Compound; Symmetry; System; Method; Remark; Result; experiment
Co2P; #225; -; MACE-MPA-0 (machine-learned potential); -; "shear modulus (Hill average) 100.6 GPa; Young's modulus (Hill average) 259.8 GPa; elastic constant C11 382.7 GPa; elastic constant C12 120.1 GPa; elastic constant C44 84.08 GPa; Poisson's ratio (Hill average) 0.291"; -
Al3In4P7; #160; -; GFN1-xTB (tight binding); -; "shear modulus (Hill average) 28.27 GPa; Young's modulus (Hill average) 74.58 GPa; elastic constant C11 109.0 GPa; elastic constant C12 50.10 GPa; elastic constant C13 44.32 GPa; elastic constant C33 122.9 GPa"; -
GaIn2P3; #156; in the unit cell of In2GaAs3; r²SCAN; -; "shear modulus (Hill average) 35.42 GPa; Young's modulus (Hill average) 83.37 GPa; elastic constant C11 92.97 GPa; elastic constant C12 19.83 GPa; elastic constant C13 13.99 GPa"; -
FeScLa2O6; #6; -; PET-OMat-S (machine-learned potential); -; "shear modulus (Hill average) 38.65 GPa; Young's modulus (Hill average) 101.1 GPa; Poisson's ratio (Hill average) 0.308; longitudinal speed of sound in a polycrystal 5.289 km/s; transverse speed of sound in a polycrystal 2.786 km/s; elastic Debye temperature 369.4 K"; -
Ru2NbTi; #123; -; PET-OMat-S (machine-learned potential); -; "shear modulus (Hill average) 80.82 GPa; Young's modulus (Hill average) 215.7 GPa; elastic constant C11 341.3 GPa; elastic constant C12 136.1 GPa; elastic constant C13 174.0 GPa; elastic constant C33 302.1 GPa"; -
TaPt7Si8; Pm; -; MACE-MPA-0 (machine-learned potential); -; "shear modulus (Hill average) 66.17 GPa; Young's modulus (Hill average) 177.8 GPa; Poisson's ratio (Hill average) 0.344; longitudinal speed of sound in a polycrystal 4.823 km/s; transverse speed of sound in a polycrystal 2.353 km/s; elastic Debye temperature 316.4 K"; -
Ni6PtFe; #123; -; MACE-MPA-0 (machine-learned potential); -; "shear modulus (Hill average) 93.76 GPa; Young's modulus (Hill average) 245.1 GPa; elastic constant C11 290.4 GPa; elastic constant C12 176.6 GPa; elastic constant C13 171.2 GPa; elastic constant C33 288.7 GPa"; -
Ni2FeCr; #47; -; MEAM (force field); -; "shear modulus (Hill average) 62.72 GPa; Young's modulus (Hill average) 169.1 GPa"; -
AlGa2AsSb2; #156; -; PET-OMat-S (machine-learned potential); -; "shear modulus (Hill average) 31.02 GPa; Young's modulus (Hill average) 77.18 GPa; elastic constant C11 96.81 GPa; elastic constant C12 30.45 GPa; elastic constant C13 23.27 GPa; elastic constant C33 104.9 GPa"; -
Co3Mn; #187; -; MEAM (force field); -; "shear modulus (Hill average) 71.25 GPa; Young's modulus (Hill average) 189.3 GPa; elastic constant C11 293.3 GPa; elastic constant C12 137.7 GPa; elastic constant C13 124.7 GPa; elastic constant C33 298.2 GPa"; -
LiBiSn2O6; R3; -; SevenNet-0 (machine-learned potential); -; "shear modulus (Hill average) 52.82 GPa; Young's modulus (Hill average) 135.6 GPa; elastic constant C11 185.5 GPa; elastic constant C12 81.49 GPa; elastic constant C13 64.49 GPa; elastic constant C33 155.7 GPa"; -
BaSrZr2O6; Fm-3m; -; MACE-MPA-0 (machine-learned potential); -; "shear modulus (Hill average) 86.69 GPa; Young's modulus (Hill average) 218.8 GPa; elastic constant C11 299.8 GPa; elastic constant C12 79.79 GPa; elastic constant C44 73.89 GPa; Poisson's ratio (Hill average) 0.262"; -
AlCuPtAs; #31; -; MACE-MPA-0 (machine-learned potential); doubtful: it relaxed to a cell whose proportions differ from the given one's by over 8%; "shear modulus (Hill average) 21.80 GPa; Young's modulus (Hill average) 61.27 GPa"; -
Mn6PbGe; P-6m2; -; SevenNet-0 (machine-learned potential); -; "shear modulus (Hill average) 32.03 GPa; Young's modulus (Hill average) 89.32 GPa; elastic constant C11 208.6 GPa; elastic constant C12 139.3 GPa; elastic constant C13 103.7 GPa; elastic constant C33 176.5 GPa"; -
fcc Pd; -; -; CHGNet 0.3.0 (machine-learned potential); -; "shear modulus (Hill average) 30.65 GPa; Young's modulus (Hill average) 86.48 GPa; Poisson's ratio (Hill average) 0.411; longitudinal speed of sound in a polycrystal 4.203 km/s; transverse speed of sound in a polycrystal 1.637 km/s; elastic Debye temperature 221.8 K"; shear modulus 43.5 GPa (fcc), Young's modulus 117 GPa (cold worked), Poisson's ratio 0.39 (fcc), longitudinal speed of sound 4540 m/s (fcc, 293 K), transverse speed of sound 2.005 km/s (cubic, 0 K), Debye temperature 283 K (fcc, 0 K, calorimetric)
Cu4Co; #2; -; PET-OMat-S (machine-learned potential); -; "shear modulus (Hill average) 56.70 GPa; Young's modulus (Hill average) 151.1 GPa; Poisson's ratio (Hill average) 0.332; longitudinal speed of sound in a polycrystal 5.019 km/s; transverse speed of sound in a polycrystal 2.517 km/s; elastic Debye temperature 371.1 K"; -
VMnAsSb; #156; -; PET-OMat-S (machine-learned potential); -; "shear modulus (Hill average) 37.45 GPa; Young's modulus (Hill average) 94.79 GPa; elastic constant C11 85.84 GPa; elastic constant C12 39.08 GPa; elastic constant C13 74.18 GPa; elastic constant C33 132.1 GPa"; -
cubic HfPbO3; -; relaxed from Pmmm; SevenNet-l3i5 (machine-learned potential); -; "shear modulus (Hill average) 82.20 GPa; Young's modulus (Hill average) 211.6 GPa; elastic constant C11 314.2 GPa; elastic constant C12 91.15 GPa; elastic constant C44 66.91 GPa; energy relative to the Pm-3m structure 0.00 meV/atom"; -
ordered In0.75Ga0.25N; #215; -; PET-OMat-S (machine-learned potential); -; "shear modulus (Hill average) 65.78 GPa; Young's modulus (Hill average) 168.6 GPa; elastic constant C11 181.1 GPa; elastic constant C12 101.9 GPa; elastic constant C44 92.42 GPa; Poisson's ratio (Hill average) 0.281"; -
CuFeBC; #38; -; PET-OMat-S (machine-learned potential); not the ground state; "shear modulus (Hill average) 60.28 GPa; Young's modulus (Hill average) 160.7 GPa; Poisson's ratio (Hill average) 0.333; longitudinal speed of sound in a polycrystal 5.876 km/s; transverse speed of sound in a polycrystal 2.940 km/s; elastic Debye temperature 481.8 K"; -
CdZn2Se3; P3m1; -; PET-OMAD-S (machine-learned potential); -; "shear modulus (Hill average) 22.35 GPa; Young's modulus (Hill average) 59.29 GPa; elastic constant C11 90.02 GPa; elastic constant C12 40.12 GPa; elastic constant C13 36.81 GPa; elastic constant C33 105.1 GPa"; -
Te-I; -; -; DFT-LDA; -; "shear modulus (Hill average) 25.11 GPa; Young's modulus (Hill average) 62.26 GPa; elastic constant C11 59.66 GPa; elastic constant C12 15.14 GPa; elastic constant C13 35.78 GPa; elastic constant C33 89.34 GPa"; shear modulus 15.5 GPa (trigonal, polycrystal, 293 K), Young's modulus 39 GPa, C11 32.57 GPa (trigonal, single crystal, 298 K), C12 9 GPa (single crystal, 293 K, ultrasonic), C13 25.7 GPa (single crystal), C33 72.2 GPa (trigonal, single crystal)
hcp Ti; -; -; GFN1-xTB (tight binding); -; "shear modulus (Hill average) 55.90 GPa; Young's modulus (Hill average) 149.4 GPa; elastic constant C11 242.6 GPa; elastic constant C12 119.1 GPa; elastic constant C13 106.2 GPa; elastic constant C33 227.6 GPa"; shear modulus 43 GPa (approximate), Young's modulus 106 GPa (tensile), C11 162 GPa (hcp, single crystal), C12 92 GPa (hcp alpha, single crystal, ultrasonic), C13 69 GPa (hcp, single crystal, 298 K), C33 181 GPa (α (hcp), single crystal, 298 K)
ordered Ga0.5Al0.5BN2; #160; -; GGA-PBEsol; -; "shear modulus (Hill average) 136.3 GPa; Young's modulus (Hill average) 346.4 GPa; elastic constant C11 418.8 GPa; elastic constant C12 182.4 GPa; elastic constant C13 102.1 GPa"; -
ordered In0.5Ga0.5Se; #187; -; PBE+D3(BJ); -; "shear modulus (Hill average) 14.85 GPa; Young's modulus (Hill average) 38.00 GPa; elastic constant C11 70.07 GPa; elastic constant C12 27.20 GPa; elastic constant C13 11.94 GPa"; -
Al3P2As; #44; -; MACE-MPA-0 (machine-learned potential); -; "shear modulus (Hill average) 42.36 GPa; Young's modulus (Hill average) 110.4 GPa; Poisson's ratio (Hill average) 0.303; Vickers hardness (empirical estimate) 6.396 GPa; longitudinal speed of sound in a polycrystal 7.314 km/s; transverse speed of sound in a polycrystal 3.887 km/s"; -
K6Cl5I; #65; -; PET-OMAD-S (machine-learned potential); -; "shear modulus (Hill average) 8.67 GPa; Young's modulus (Hill average) 22.29 GPa"; -
SrAs2O6; #162; -; GGA-PBE; -; "shear modulus (Hill average) 58.07 GPa; Young's modulus (Hill average) 148.2 GPa; elastic constant C11 259.3 GPa; elastic constant C12 98.58 GPa; elastic constant C13 49.71 GPa"; -
Zn2Mg5O7; #71; -; SevenNet-l3i5 (machine-learned potential); -; "shear modulus (Hill average) 86.88 GPa; Young's modulus (Hill average) 218.8 GPa; Poisson's ratio (Hill average) 0.259; longitudinal speed of sound in a polycrystal 7.789 km/s; transverse speed of sound in a polycrystal 4.442 km/s; elastic Debye temperature 686.5 K"; -
TiBa2SiO6; #225; -; r2SCAN+D3(BJ); -; "shear modulus (Hill average) 130.5 GPa; Young's modulus (Hill average) 321.3 GPa; elastic constant C11 311.4 GPa; elastic constant C12 143.1 GPa; elastic constant C44 175.2 GPa"; -
TlGeI3; #63; -; PET-MAD-S 1.6 (machine-learned potential); -; "shear modulus (Hill average) 9.62 GPa; Young's modulus (Hill average) 24.73 GPa; Poisson's ratio (Hill average) 0.285; longitudinal speed of sound in a polycrystal 2.338 km/s; transverse speed of sound in a polycrystal 1.281 km/s; elastic Debye temperature 127.3 K"; -
Ga7P5As2; #160; -; SevenNet-0 (machine-learned potential); -; "shear modulus (Hill average) 28.88 GPa; Young's modulus (Hill average) 76.04 GPa; elastic constant C11 107.9 GPa; elastic constant C12 49.29 GPa; elastic constant C13 46.85 GPa; elastic constant C33 120.7 GPa"; -